[GGA-PBEsol] LuPO4 (space group P4/nbm) (remark: without LO-TO splitting): ω_max(Γ) = 980 cm⁻¹ [measured: LuPO4 (I41/amd): highest zone-centre phonon = 1067 cm⁻¹ (295 K, micro-Raman)]
[HSE] rhombohedral IrNiSi₄ (space group #166): E_form = -0.49 eV atom⁻¹